formula	space group	system	functional	remark	result	measured
monoclinic Ge2Sb2S5	Cm, no. 8	+1.6% uniaxial strain along [001]	r²SCAN	doubtful: the cells may differ in a second way, such as a distortion that only some of them made, so their differences needn't come from the stated change	lattice constant a 12.54 Å; density 4.195 g/cm³; mean distance to the nearest neighbour 2.465 Å; shortest distance from Ge to its first shell of neighbours 2.366 Å; longest distance from Ge to its first shell of neighbours 3.261 Å; mean transverse strain -0.505 %	-
GaSbSe3	-	two-dimensional structure	optB86b-vdW	doubtful	electron affinity 5.19 eV	-
cubic KLaHfTiO6	F-43m, no. 216	-	LAK	-	formation energy -3.50 eV/atom	-
cubic ordered Ge0.5Sn2.5N4	F-43m, no. 216	+3% uniaxial strain along [001], other dimensions held	r²SCAN	doubtful	hole mass (harmonic mean over directions) 0.774 m_e	-
GaAl2As3	P3m1	+1.5% biaxial strain in the (0001) plane	GGA-PBEsol	-	energy relative to the unstrained cell 4.944 meV/atom; mean in-plane stress, positive in tension 2.267 GPa	-
tetragonal Ba3SnTi2O9	P4/mmm, no. 123	-0.8% uniaxial strain along [001]	GGA-PBE	-	mean transverse strain 0.213 %	-
TiSiO4	P63mc	+0.5% biaxial strain in the (0001) plane	MACE-MPA-0+D3(BJ) (machine-learned potential)	-	volume 20.8 Å³/atom	-
rhombohedral Mg2TiSnO6	R3, no. 146	-	GGA-PBE	without LO-TO splitting	highest zone-center phonon frequency 654 cm-1	-
orthorhombic ZrPtSi2	Pmn2_1, no. 31	+1.2% biaxial strain in the (010) plane	vdW-DF-cx	-	calculated band gap 0.00 eV	-
hcp Cu	P63/mmc	-	EAM (force field)	without LO-TO splitting	highest zone-center phonon frequency 260 cm-1	-
BaSrHf2O6	Pmm2	+3.6% uniaxial strain along [001]	GGA-PBE	-	longest distance from Ba to its first shell of neighbours 3.134 Å; mean transverse strain -0.821 %	-
tetragonal Hf2V2GeSi	P4mm, no. 99	-	PET-OMat-S (machine-learned potential)	-	volume 16.3 Å³/atom	-
hexagonal Pt2Si	-	at 5 GPa	GGA-PBEsol	-	volume 14.1 Å³/atom	Pt2Si (I4/mmm) at ambient pressure: volume 15.49 Å³/atom (diffraction)
hexagonal InTe	P6_3/mmc, no. 194	-3.6% biaxial strain in the (0001) plane	PET-OMAD-S+D3(BJ) (machine-learned potential)	-	volume 31.2 Å³/atom	unstrained InTe (Fm-3m): volume 29.22 Å³/atom (diffraction)
trigonal CrFeSTe	P3m1, no. 156	-	GGA-PBEsol	-	density 6.868 g/cm³; mean distance to the nearest neighbour 2.459 Å; lattice constant a 3.501 Å; lattice constant c 6.092 Å; mean distance from the Fe site to its 7 nearest neighbours 2.535 Å	-
GeGa2Te4	I-4m2	-	DFT-LDA	doubtful: it includes the strain energy of another functional's geometry	formation energy -0.06 eV/atom	-
double perovskite Cs2AgInBr6	Fm-3m, no. 225	-	PBE+D3	doubtful: the gap is so narrow that the bands may be inverted	hole mass (harmonic mean over directions) 0.513 m_e	-
AsI3	R-3	-1.6% uniaxial strain along [1-100]	r2SCAN+D3(BJ)	doubtful	hole mass (harmonic mean over directions) 1.200 m_e	-
hexagonal WReTe4	P-6m2, no. 187	-	r²SCAN	doubtful: it includes the strain energy of another functional's geometry	formation energy 0.02 eV/atom	-
L12 Pt3Ga	-	-	GGA-PBEsol	-	volume 14.7 Å³/atom	Pt3Ga (P4/mbm): volume 14.76 Å³/atom (diffraction)
trigonal ordered In0.5Ga0.5Sb	P3m1, no. 156	+1% uniaxial strain along [11-20]	PBE+D3	-	energy relative to the unstrained cell 0.650 meV/atom; uniaxial stress, positive in tension 0.629 GPa	-
orthorhombic FeCo2Ni4Au	Pmm2, no. 25	-	EAM (force field)	-	shear modulus (Hill average) 56.15 GPa; Young's modulus (Hill average) 150.6 GPa; Poisson's ratio (Hill average) 0.341; longitudinal speed of sound in a polycrystal 4.667 km/s; transverse speed of sound in a polycrystal 2.293 km/s; elastic Debye temperature 337.0 K	-
monoclinic W2MoSi6	C2/m, no. 12	+1.5% biaxial strain in the (001) plane, other dimensions held	revPBE	-	density of states within about 0.2 eV of the Fermi level 0.092 states/eV per atom	-
Gd2Sn2O7	Fd-3m	-4.5% biaxial strain in the (001) plane, other dimensions held	GGA-PBE	-	net magnetic moment 1.27 μB/atom	-
beta′-AgZn	Pm-3m	-	PBE+D3(BJ)	-	density of states within about 0.2 eV of the Fermi level 0.241 states/eV per atom; mean Fermi velocity 14.12 10⁵ m/s	-
trigonal PtTe2	P-3m1, no. 164	-1% biaxial strain in the (10-10) plane	rev-vdW-DF2	-	density of states within about 0.2 eV of the Fermi level 0.429 states/eV per atom; energy relative to the unstrained cell 1.607 meV/atom; mean in-plane stress, positive in tension -1.036 GPa	-
hexagonal WPCl	P-6m2, no. 187	on the lattice of WPBr	DFT-LDA	-	density of states within about 0.2 eV of the Fermi level 0.877 states/eV per atom	-
BiSbTe3	-	sheet	BLYP	doubtful: it includes the strain energy of another functional's geometry	formation energy -0.15 eV/atom	-
beta-GaS	P6_3/mmc, no. 194	+1.5% uniaxial strain along [1-100], other dimensions held	PBE+D3(BJ)	without LO-TO splitting	highest zone-center phonon frequency 354 cm-1	unstrained GaS (β, P63/mmc): highest zone-centre phonon 360.6 cm⁻¹ (single crystal, 298 K, A1g, highest Raman-active mode, Raman scattering)
monoclinic Ir2Ni6GeSi3	Pm, no. 6	-	DFT-LDA	doubtful: it includes the strain energy of another functional's geometry	formation energy -0.54 eV/atom	-
tetragonal ScAg2	I4/mmm, no. 139	-	PET-OMAD-S (machine-learned potential)	-	formation energy -0.33 eV/atom	-
FeNbO4	Cmmm	spins alternating (010) planes	LAK	doubtful: it includes the strain energy of another functional's geometry	energy relative to the ferromagnetic start -7.33 meV per Fe atom	-